| Crystal | Space group | Case | Theory | Remark | Result | experimental value |
|---|---|---|---|---|---|---|
| SrBi2O6 | P-31m | at 12 GPa | PBEsol+D3(BJ) | - | calculated minimum direct energy gap 1.770 eV | - |
| Ni2In | Fd-3m | - | DFT-r2SCAN | - | a-axis lattice constant 6.884 angstrom; mass density 9.454 g/cc; average nearest-neighbour interatomic distance 2.574 angstrom | - |
| RbLiTeF6 | P312 | - | HISS | - | volume 18.1 A^3/atom | - |
| orthorhombic Sb2Se3 | Pnma | -3% biaxial strain in the (010) plane | rVV10 | doubtful | energy relative to the unstrained structure 8.155 meV atom⁻¹ | - |
| SbAs3O4F4 | P1 | - | HSE06+D3(BJ) | - | ΔE_f -1.65 eV per atom | - |
| InAl4N5 | Imm2 | - | PET-MAD-S 1.6 (machine-learned potential) | - | volume 11.3 A^3/atom | - |
| Mo5WCo2 | P-4m2 | - | HSE12s | doubtful | volume 14.9 A^3/atom | - |
| ZnPbP2 | I-42d | (001) biaxial strain, ε = +3% | vdW-DF2 | without LO-TO splitting | ω_max(Γ) 268 1/cm | - |
| GaAl4Sb5 | I-4 | - | MACE-MPA-0 (machine-learned potential) | - | Voigt–Reuss–Hill shear modulus 25.38 GPa; polycrystalline Young's modulus (Hill) 65.63 GPa; elastic constant C11 81.21 GPa; elastic constant C12 35.64 GPa; elastic constant C13 41.59 GPa; elastic constant C33 74.90 GPa | - |
| LaCuSnS3 | P21/m | (001) biaxial strain, ε = +2% | DFT-PBEsol | - | lowest ω_opt(Γ) (< 0 if imaginary) 46.03 1/cm; mean high-frequency relative permittivity 9.252; long-wavelength index of refraction (isotropic average) 3.042 | - |
| Pd4CuGaP | P4/mmm | - | r2SCAN+D3(BJ) | - | ΔE_f -0.50 eV per atom | - |
| TaAsO5 | P4/nmm | - | vdW-DF2 | doubtful: it includes the strain energy of another functional's geometry | ΔE_f -2.04 eV per atom | - |
| Hf3MoSSe5Te2 | Pm | - | rVV10 | - | volume 25.4 A^3/atom | - |
| B2NP | Pmn21 | - | DFT-r2SCAN | - | maximum first-shell N–neighbour separation r_max 1.723 angstrom | - |
| InAsO4 | C2221 | - | r2SCAN+D3(BJ)-ATM | - | static relative permittivity 8.2 | - |
| KCuO | I4/mmm | - | SOGGA | - | volume 19.2 A^3/atom | volume 19.82 Å³/atom (diffraction) |
| CdIn2SiP4 | I-42m | - | DFT-HSE06 | - | volume 23.4 A^3/atom | - |
| AgAl3As2Se2 | P-4m2 | - | DFT-HSE06 | - | volume 23.9 A^3/atom | - |
| Rb2AuCuS2 | C2/m | - | DFT-HSE06 | - | calculated E_g 2.46 eV | - |
| Ca2SSe | R3m | in the unit cell of Sr2SSe | DD-PBE0 | - | calculated E_g 3.48 eV | - |
| MoRu2IrAl2 | I4mm | - | PET-OMAD-S (machine-learned potential) | - | volume 13.6 A^3/atom | - |
| zinc-blende CdTe | F-43m | - | PET-OMat-S (machine-learned potential) | - | volume 36.4 A^3/atom | volume 34.01 Å³/atom (diffraction) |
| Hg2Cd2Se3Te | P-4m2 | - | WC | without LO-TO splitting | ω_max(Γ) 190 1/cm | - |
| Ag2In2TeSe3 | C2 | - | HSE12s | - | calculated minimum direct energy gap 1.050 eV | - |